Calculated properties

Pb3GeSe4 (Pm-3m), with the lattice vectors of Ba3GeSe4 | PET-MAD-S 1.6 (machine-learned potential) | bulk modulus B0: 23 GPa
HgZnS2 (P3m1) | GGA-PBEsol | lattice parameter a: 3.948 Å | c lattice constant: 6.578 Å | D_calc: 6.173 g/cm^3 | mean distance to the closest neighbouring atom: 2.378 Å | shortest center-to-vertex distance in the S coordination polyhedron: 2.311 Å | longest center-to-vertex distance in the S coordination polyhedron: 2.518 Å
InGaSe2 (I222) | GGA-PBE (remark: doubtful: the gap is so narrow that the bands may be crossed or inverted) | calculated Eg: 0.0 eV
wurtzite AlAs (P63mc), on the lattice of GaAs | r²SCAN | lowest q = 0 optical phonon frequency ν_opt (minus sign if imaginary): 76.27 cm^-1
CuAu-type copper indium telluride, under 2 GPa | PET-MAD-S 1.6 (machine-learned potential) | bulk modulus B0: 57 GPa; vs measured: CuInTe2 (I-42d) at ambient pressure: bulk modulus = 36 GPa
LaThRu6B4 (P6/mmm), (10-10) biaxial strain, ε = -1% | r²SCAN | calculated Eg: 0.0 eV
AuInTe2 (R3m) | GGA-PBE | D(E) averaged from about 0.2 eV below to about 0.2 eV above EF: 0.241 states/eV per atom | mean Fermi speed: 3.976 10⁵ m/s
L12 Fe3Pt (Pm-3m), -1% biaxial strain in the (001) plane | r²SCAN | net magnetic moment μ: 2.4 μ_B/atom; vs measured: unstrained Fe0.75Pt0.25 (Pm-3m): saturation moment per atom = 2.15 μB
Mg4SSe2Te (P3m1) | GGA-PBEsol | D_calc: 3.210 g/cm^3 | mean distance to the closest neighbouring atom: 2.553 Å | lattice parameter a: 4.252 Å | c lattice constant: 13.70 Å | average Mg-site bond length (4 nearest neighbors): 2.598 Å
Hf3ZrO8 (P1) | GGA-PBE | calculated Eg^dir: 3.934 eV
zirconium silicate (ZrSiO4) (Cmmm) | GGA-PBE (remark: without LO-TO splitting) | ω_max(Γ): 813 cm^-1; vs measured: ZrSiO4 (zircon, tetragonal, I41/amd): highest zone-centre phonon = 1008 cm⁻¹ (Raman spectroscopy)
AuCdPb8 (C222) | r²SCAN+rVV10 | average volume per atom: 29 Å^3/atom
Mg6SnS4Te3 (Immm), (001) biaxial strain, ε = -0.5% | GGA-PBEsol | longest center-to-vertex distance in the Mg coordination polyhedron: 2.970 Å | perpendicular strain ε⊥ along the (001) normal: 0.300 %
HfTi5N6 (P-1) | r²SCAN | lattice parameter a: 3.036 Å | unit cell dimension b: 6.067 Å | c lattice constant: 6.798 Å | D_calc: 7.016 g/cm^3 | mean distance to the closest neighbouring atom: 2.099 Å | shortest center-to-vertex distance in the Hf coordination polyhedron: 2.175 Å
Zn5S3Se2 (R3m), strained +1.5% in shear between [11-20] and [1-100] | LDA | calculated Eg: 1.5 eV
TaNb2BiO10 (Amm2) | r²SCAN (remark: without LO-TO splitting) | ω_max(Γ): 965 cm^-1
MgZnO2 (R-3m), -2.4% uniaxial strain along [1-100], other dimensions held | GGA-PBEsol | lowest q = 0 optical phonon frequency ν_opt (minus sign if imaginary): 165.3 cm^-1 | mean high-frequency relative permittivity: 3.974 | directionally averaged long-wavelength refractive index: 1.993
4H-germanium, (0001) biaxial strain, ε = +3% | Tersoff (force field) | strain energy per atom: 21.97 meV atom⁻¹ | average of the two in-plane principal stresses (tension taken as positive): 4.915 GPa
Sr2HfMnO6 (P4/mmm), with the lattice vectors of Sr2HfTiO6 | WC (remark: doubtful) | D(E) averaged from about 0.2 eV below to about 0.2 eV above EF: 0.192 states/eV per atom | spin polarisation in the vicinity of the Fermi level: 62.65 %
PbCaZr2O6 (Cmmm) | GGA-PBEsol | hole eff. mass (directional harmonic avg.): 0.496 m₀
BiMn2SbO6 (R3), spins ferromagnetic | HSE | largest local magnetic moment (spin contribution): 3.978 μ_B
tetragonal germanium dioxide, (001) biaxial strain, ε = +3% | GW (G0W0@PBE) | calculated Eg: 2.8 eV; vs measured: unstrained GeO2 (rutile, P42/mnm): band gap = 4.68 eV
SnPtS4 (P-3m1) | LDA | hole eff. mass (directional harmonic avg.): 1.371 m₀ | G_VRH: 34.06 GPa | aggregate Young's modulus Y (VRH): 85.70 GPa | elastic constant C11: 181.3 GPa | elastic constant C12: 58.31 GPa
BaSrHf2O6 (P4/mmm), under 5 GPa | GGA-PBE (remark: doubtful) | hole eff. mass (directional harmonic avg.): 1.294 m₀
IrPt (R-3m) | r²SCAN | lattice parameter a: 2.767 Å | c lattice constant: 13.38 Å | D_calc: 21.74 g/cm^3 | mean distance to the closest neighbouring atom: 2.744 Å | shortest center-to-vertex distance in the Ir coordination polyhedron: 2.744 Å | longest center-to-vertex distance in the Ir coordination polyhedron: 2.767 Å
MoSeTe, freestanding sheet | GGA-PBE (remark: doubtful) | valence band maximum below the vacuum level: 5.5 eV
Mg2ZnO3 (P-3m1), uniaxial strain ∥ [0001]: +3%, transverse dimensions constant | LDA | calculated Eg: 2.6 eV
33R-silicon carbide | GFN1-xTB (tight binding) | calculated Eg: 2.3 eV; vs measured: band gap = 3.0 eV (33R)
CaZn3O4 (Pm) | rigid-ion Morse (force field) (remark: without LO-TO splitting) | ω_max(Γ): 693 cm^-1
K2TaBiO6 (P4/mmm) | PET-MAD-S 1.6 (machine-learned potential) | G_VRH: 108.4 GPa | aggregate Young's modulus Y (VRH): 259.8 GPa | elastic constant C11: 363.4 GPa | elastic constant C12: 46.43 GPa | elastic constant C13: 35.78 GPa | elastic constant C33: 332.6 GPa
Pb3HfTi2O9 (Cmmm) | MACE-MPA-0 (machine-learned potential) | formation energy from the elements: -2.5 eV atom⁻¹
cubic silver oxide (Pn-3m), (110) biaxial strain, ε = -0.8% | MACE-MPA-0+D3(BJ) (machine-learned potential) | strain energy per atom: -0.007 meV atom⁻¹ | average of the two in-plane principal stresses (tension taken as positive): 0.004 GPa